First-principles data

Crystal, Symmetry, Method, Result, experimental value
GaRuV2, "F-43m, cubic", r²SCAN, magnetisation 0.58 T; spin polarisation at Fermi level -27 %, -
Cu3NiS16Ti8, "R3m, rhombohedral", r²SCAN, magnetisation 0.051 T; spin polarisation at Fermi level 57 %, -
MnZr, "Fd-3m, cubic", r²SCAN, magnetisation 0.065 T; spin polarisation at Fermi level 3 %, -
K2NpCl6, C2/m, r²SCAN+U, magnetisation 0.12 T, -
BrCl5Mn2, "Amm2, orthorhombic", r²SCAN+U+rVV10, magnetisation 0.48 T; spin polarisation at Fermi level 100 %, -
MnFeSi2, P4/mmm, r²SCAN, magnetisation 0.19 T; spin polarisation at Fermi level -63 %, -
AlFeMnTi, "F-43m, cubic", r²SCAN, magnetisation 0.87 T; spin polarisation at Fermi level 15 %, -
CrIn2O6Zn, "P1, triclinic", r²SCAN+U, magnetisation 0.21 T, -
Fe2NiSi, P4/mmm, r²SCAN, magnetisation 1.34 T; spin polarisation at Fermi level -6 %, "Fe2NiSi (inverse Heusler, Hg2CuTi type, F-43m): saturation moment per atom 1.025 μB (SQUID magnetometry)"
CdCl6RbRu, "C2, monoclinic", r²SCAN+rVV10, magnetisation 0.045 T, -
Al3AuCo2, "P4/mmm, tetragonal", r²SCAN, magnetisation 0.23 T; spin polarisation at Fermi level 18 %, -
Li4S8Sc3U, "R-3m, rhombohedral", r²SCAN, magnetisation 0.12 T; spin polarisation at Fermi level 79 %, -